Within HSE06, InMg3LiTeSe4 in P1 is found to have a computed min. direct gap of 2.98 eV.
Li4Cs2Se2S in I4/mmm was studied in HSE06, where its computed min. direct gap equals 3.43 eV, its computed band gap with SOC equals 3.31 eV, its crystal density equals 3.62 g/cc and its ΔE vs. competing phases equals 44 meV per atom.
Na2Ba3O4 in R-3m was studied in HSE06, where its computed min. direct gap equals 3.82 eV.
Na5In2SbTe4S4 in P2 was studied in r2SCAN, where its computed min. direct gap equals 1.69 eV.
GaInTe3 in Cc was studied in HSE06, where its computed min. direct gap equals 1.35 eV.
Within HSE06, KNdCuWO6 in P21 (remark: 4f levels left out) is found to have a computed min. direct gap of 3.77 eV.
GaCrSe3 in P31c was studied in HSE06, where its computed min. direct gap equals 1.78 eV.
MgCdAs4 in P2221 was studied in r2SCAN, where its computed min. direct gap equals 1.18 eV.
InZn2AsSe2 in Pmn21 was studied in r2SCAN+rVV10, where its computed min. direct gap equals 0.73 eV.
In2Ba3O6 in I4/mmm was studied in HSE06, where its computed min. direct gap equals 2.84 eV and its computed band gap with SOC equals 2.10 eV. As measured, In2Ba3O6 (I4/mmm) has a band gap of 2.8 eV (tetragonal, powder).
La3Au3Sb4 in I-43d was studied in HSE06, where its computed min. direct gap equals 1.04 eV and its computed band gap with SOC equals 0.77 eV. In the lab, La3Au3Sb4 (I-43d) shows a smallest direct gap of 0.7 eV (polycrystal, optical reflectivity) and a band gap of 0.15 eV (polycrystal, optical reflectivity).
Al2PtIr2Nb3Sb in I-4m2 was studied in r2SCANh, where its computed min. direct gap equals 0.41 eV, its crystal density equals 10.22 g/cc and its ΔE vs. competing phases equals 13 meV per atom.